Formula & Space group & System & Method & Result & observed \\
\hline
ZnAl₂Se₄ & I4̄ & constrained to the CdAl₂Se₄ lattice & LDA & VRH shear modulus G 24.30 GPa; Young's modulus (Voigt–Reuss–Hill average) 58.88 GPa; single-crystal elastic constant C11 55.51 GPa; single-crystal elastic constant C12 18.67 GPa; single-crystal elastic constant C13 26.18 GPa & - \\
half-Heusler HfPtGe & - & - & PET-MAD-S 1.6+D3(BJ) (machine-learned potential) & VRH shear modulus G 55.69 GPa; Young's modulus (Voigt–Reuss–Hill average) 150.0 GPa; single-crystal elastic constant C11 212.8 GPa; single-crystal elastic constant C12 138.6 GPa; single-crystal elastic constant C44 73.12 GPa; Poisson's ratio ν_H in the Hill approximation 0.347 & - \\
LiF & - & - & PET-OMAD-S (machine-learned potential) & VRH shear modulus G 56.23 GPa; Young's modulus (Voigt–Reuss–Hill average) 138.4 GPa; single-crystal elastic constant C11 143.2 GPa; single-crystal elastic constant C12 56.67 GPa; single-crystal elastic constant C44 67.00 GPa; Poisson's ratio ν_H in the Hill approximation 0.230 & shear modulus 48.98 GPa (rock salt, 298 K, adiabatic, Hill average from single-crystal constants, ultrasonic pulse), Young's modulus 110 GPa, C11 114.4 GPa (single crystal, 293 K, ultrasonic), C12 42 GPa (rock-salt, single crystal, 293 K), C44 62.8 GPa (NaCl type, single crystal), Poisson's ratio 0.225 \\
HfCu₂Al & Fm3̄m & constrained to the TiCu₂Al lattice & PET-OMAD-S (machine-learned potential) & VRH shear modulus G 58.88 GPa; Young's modulus (Voigt–Reuss–Hill average) 160.6 GPa; single-crystal elastic constant C11 240.9 GPa; single-crystal elastic constant C12 173.7 GPa; single-crystal elastic constant C44 85.74 GPa; Poisson's ratio ν_H in the Hill approximation 0.363 & - \\
Mg₈Si₃Ge & Pm3̄m & - & PET-OMAD-S (machine-learned potential) & VRH shear modulus G 39.97 GPa; Young's modulus (Voigt–Reuss–Hill average) 95.23 GPa; highest Gamma-point phonon wavenumber of the calculated cell 317.2 cm-1; ΔH_mix relative to Mg₂Si (Fm3̄m) and Mg₂Ge (Fm3̄m) 0.327 meV per atom; Poisson's ratio ν_H in the Hill approximation 0.191; aggregate compressional wave velocity V_P 6.749 km/s & - \\
ZrTiNi₂Sn₂ & P4̄m2 & - & PET-OMAD-S (machine-learned potential) & VRH shear modulus G 69.27 GPa; Young's modulus (Voigt–Reuss–Hill average) 174.4 GPa; highest Gamma-point phonon wavenumber of the calculated cell 259.8 cm-1; ΔH_mix relative to TiNiSn (F4̄3m) and ZrNiSn (F4̄3m) 15.79 meV per atom; Poisson's ratio ν_H in the Hill approximation 0.259; aggregate compressional wave velocity V_P 5.265 km/s & - \\
graphite (C) & P6₃/mmc & - & rev-vdW-DF2 & VRH shear modulus G 118.5 GPa; Young's modulus (Voigt–Reuss–Hill average) 285.3 GPa; single-crystal elastic constant C11 1069 GPa; single-crystal elastic constant C12 184.5 GPa; single-crystal elastic constant C13 -4.20 GPa; single-crystal elastic constant C33 42.92 GPa & shear modulus 9.7 GPa (graphite, polycrystal, 298 K, isotropic graphite, extrapolated to zero porosity), Young's modulus 979 GPa (graphite, single crystal, 298 K, whisker, along whisker axis), C11 1060 GPa (graphite, velocity of sound), C12 139 GPa (single crystal, 300 K), C13 0 GPa (graphite, single crystal, inelastic x-ray scattering), C33 38.7 GPa (single crystal, 300 K) \\
TaWN & P4/nmm & - & PET-OMAD-S (machine-learned potential) & VRH shear modulus G 162.5 GPa; Young's modulus (Voigt–Reuss–Hill average) 417.1 GPa; single-crystal elastic constant C11 487.0 GPa; single-crystal elastic constant C12 295.0 GPa; single-crystal elastic constant C13 190.3 GPa; single-crystal elastic constant C33 561.9 GPa & - \\
TaTiCo₆ & P6̄m2 & - & EAM (force field) & VRH shear modulus G 62.68 GPa; Young's modulus (Voigt–Reuss–Hill average) 169.0 GPa; single-crystal elastic constant C11 276.9 GPa; single-crystal elastic constant C12 159.1 GPa; single-crystal elastic constant C13 125.5 GPa; single-crystal elastic constant C33 296.6 GPa & - \\
smithsonite (ZnCO₃) & R3̄c & - & PET-OMAD-S (machine-learned potential) & VRH shear modulus G 58.07 GPa; Young's modulus (Voigt–Reuss–Hill average) 151.1 GPa; single-crystal elastic constant C11 257.4 GPa; single-crystal elastic constant C12 106.8 GPa; single-crystal elastic constant C13 72.71 GPa; single-crystal elastic constant C33 163.0 GPa & - \\
rock-salt YS & - & under 1 GPa pressure & PET-OMAD-S (machine-learned potential) & VRH shear modulus G 41.90 GPa; Young's modulus (Voigt–Reuss–Hill average) 110.5 GPa; single-crystal elastic constant C11 257.2 GPa; single-crystal elastic constant C12 23.26 GPa; single-crystal elastic constant C44 17.50 GPa; Poisson's ratio ν_H in the Hill approximation 0.318 & YS (Fm-3m) at ambient pressure: shear modulus 48.88 GPa (single crystal, isotropic average of ultrasonic single-crystal elastic constants), Young's modulus 125.5 GPa (single crystal, isotropic average of ultrasonic single-crystal elastic constants), C11 250 GPa, C12 20 GPa, C44 30 GPa, Poisson's ratio 0.284 (single crystal, isotropic average of ultrasonic single-crystal elastic constants) \\
NaLi₃H₄ & Pm3̄m & - & GGA-PBE & VRH shear modulus G 31.80 GPa; Young's modulus (Voigt–Reuss–Hill average) 71.52 GPa; highest Gamma-point phonon wavenumber of the calculated cell 1135 cm-1; ΔH_mix relative to LiH (Fm3̄m) and NaH (Fm3̄m) 59.67 meV per atom; Poisson's ratio ν_H in the Hill approximation 0.125; aggregate compressional wave velocity V_P 8.563 km/s & - \\